## CoAgCu(110) slab [I4mm], 7.4-Å-thick slab
EAM (force field) results
surface energy σ: 1.3 J/m2

## Zr4Al2CN [P-3m1], neutral zirconium-on-aluminum antisite defect (Zr_Al), supercell size: 32 atoms, reference: pure elements
PBE results
remark: doubtful: it includes the strain energy of another functional's geometry
formation energy: 1.2 eV

## Ni6In2BiSb [Pmm2]
r²SCAN results
remark: doubtful: it includes the strain energy of another functional's geometry
E_f: 0.0 eV/atom

## AgBiTeCl2 [Cmcm]
revPBE+D3(BJ) results
electron effective mass m*: 0.29 m0

## HfSiSe(100) slab [P4/nmm], 3.6-Å-thick slab
LDA results
remark: doubtful: it includes the strain energy of another functional's geometry
surface energy σ: 1.3 J/m2

## BiSbSe2Te, two-dimensional crystal
PBE results
ionization potential: 5.5 eV

## SnHfS3(010) slab [Pnma], 5.5-Å-thick slab
HSE06 results
calculated band gap: 2.4 eV

## ordered Si0.25Ge0.75O2 [P3]
PBE results
reciprocal of the direction-averaged inverse hole effective mass: 2.369 m0

## rocksalt ScN
CHGNet 0.3.0 (machine-learned potential) results
mean atomic volume: 12 Å^3/atom
lab value: volume 10.94 Å³/atom (diffraction)

## Mg3La(110) slab [Fm-3m], 7.9-Å-thick slab
PBEsol results
vacuum work function: 3.6 eV

## NiAl3(010) slab [C2/m], 6.9-Å-thick slab
PBE results
DOS within ~0.2 eV of E_F: 0.480 states/eV per atom

## ordered ZnS0.75Te0.25(11-20) slab [P3m1], 9.8-Å-thick slab
PBEsol results
ionization potential: 5.3 eV

## ordered CdS0.5Se0.5 [P3m1], substitutional chlorine on the sulfur site (Cl_S), site fraction 1/9
PBE results
energy of substitution: 0.3 eV

## HfGeO4 [Cmmm], (100) surface, 13.0 Å film
PBE results
ionization potential: 7.9 eV

## RuNiSi2, (110) film, about 8 Å thick, with Co for the outermost Ru
PBEsol results
vacuum work function: 5.0 eV

## B2 RuZr(110) slab [Pm-3m], 13.7-Å-thick slab
PBE results
DOS within ~0.2 eV of E_F: 0.618 states/eV per atom

## ordered Hf0.5Zr0.5S2 [C2/m]
r²SCAN+D3(BJ) results
a-axis length: 13.31 Å
b: 3.651 Å
lattice constant c: 6.322 Å
density ρ: 4.886 g/cc
mean nearest-neighbor separation: 2.544 Å
β (conventional cell): 118.3 deg

## scheelite-type YVO4(001) slab, 8.3-Å-thick slab
r²SCAN results
surface energy σ: 0.8 J/m2

## MnFe [P4/mmm], (110) surface, 3.4 Å film
PBE results
remark: doubtful
vacuum work function: 4.6 eV

## NiCu2(111) slab [Fm-3m], 15.9-Å-thick slab
PBE results
surface energy σ: 1.0 J/m2

## SnSi3O8 [C2], In substituting for Si (site 2 of 2), 1 in 6
PBE+D3 results
remark: doubtful: it includes the strain energy of another functional's geometry
energy of substitution: 6.6 eV

## AlB5N6 [P-62m]
LDA results
remark: doubtful: it includes the strain energy of another functional's geometry
ΔE_mix vs. P-6m2 BN and P-6m2 AlN: 161.1 meV per atom

## Al4PAsSb2 [R3m], neutral Al vacancy (next to 1 As and 3 Sb), 32-atom cell, from the pure elements
PBE results
formation energy: 2.1 eV

## ordered HfS0.5Se1.5 [Pm], two-dimensional crystal, 1 monolayer
PBE0@PBE results
calculated E_g (direct): 2.241 eV
lab value: bulk HfS0.5Se1.5 (alloy, P-3m1): band gap 1.35 eV (300 K, optical absorption edge)